First-principles data

BaRh3IrAl4 (space group P4/nmm)
functional: r2SCAN+rVV10
volume: 17.0 Å³/atom

BaLaMg4Cu18 (space group P-6m2), compare: mixture
functional: LDA
volume in LDA: 14.09 Å³ per atom
formation energy in LDA: -0.099 eV per atom

ordered Sn₀.₅Si₀.₅S₂ (space group I-4, tetragonal)
functional: DD-r2SCANH with spin-orbit coupling
calculated band gap: 3.98 eV

Cu₂MgSiTe₄ (space group Pmn2₁, orthorhombic)
functional: r2SCAN+rVV10
shear modulus: 20 GPa
Young's modulus: 50 GPa

MoRh₂Pt₆ (space group P-31m, trigonal)
functional: r2SCAN
volume: 14.9 Å³/atom

Ta₃MoGa₂C₃ (space group R3m, rhombohedral)
functional: r2SCAN+rVV10
magnetic moment: 0.00 μB/atom

LiF₂ (space group Pnnm, orthorhombic)
functional: r2SCAN+rVV10
largest atomic moment: 0.49 μB
magnetisation: 0.41 T
lead of parallel spins over the best other order: 4 meV per magnetic atom

rock-salt burnt lime (space group Fm-3m, cubic)
functional: evGW0
calculated band gap: 6.81 eV
measured: band gap 6.9 eV (direct, from optical data)

wurtzite beryllium telluride
functional: r2SCAN
density: 5.01 g/cm³
energy above competing phases: 6 meV/atom
cohesive energy: 3.49 eV/atom
measured: BeTe (F-43m): density 5.09 g/cm³, cohesive energy 661 kJ/mol, or 3.43 eV per atom (heats of formation)

Cr₅O₁₂ (space group Pbcn, orthorhombic)
functional: r2SCAN+U
elongation of the equilibrium shape: 1.27
flatness of the equilibrium shape: 1.04
share of the equilibrium shape on its main form of face: 23 %
mean surface energy of the equilibrium shape: 0.76 J/m²
formation energy of a 5 nm particle: -1.753 eV per atom
sphericity of the equilibrium shape: 0.93

Ca2LaGeS4Cl3 (space group Cmc21)
functional: the study of doping limits (r2SCAN, against HSE06's band edges)
n-type doping limit below the conduction-band bottom: 1.12 eV
p-type doping limit above the valence-band top: 1.29 eV

NaTa₁₂Nb₄W₅Se₂ (space group P4/mmm, tetragonal)
functional: r2SCAN
mean surface energy of the equilibrium shape: 0.78 J/m²
share of the equilibrium shape on its main form of face: 77 %
flatness of the equilibrium shape: 6.51
elongation of the equilibrium shape: 1
sphericity of the equilibrium shape: 0.54
formation energy of a 5 nm particle: -0.020 eV per atom

Na₂₁Sr₂O(CN₂)₁₁(NH₂) (space group P1, triclinic)
functional: r2SCAN+rVV10
shear modulus: 20 GPa
Young's modulus: 52 GPa

RbGdSi(CN2)4 (space group I-4)
functional: PBEsol ΔSCF, scaled to measurement
estimated energy of Ce³⁺'s lowest 4f-5d absorption: 3.34 eV

(111)-oriented Tl₂Co₂O₇ surface (space group Fd-3m, cubic)
functional: r2SCAN
surface energy: 0.92 J/m2

(104)-oriented Ba₃IrC surface (space group Pmmm, orthorhombic)
functional: r2SCAN
surface energy: 0.48 J/m2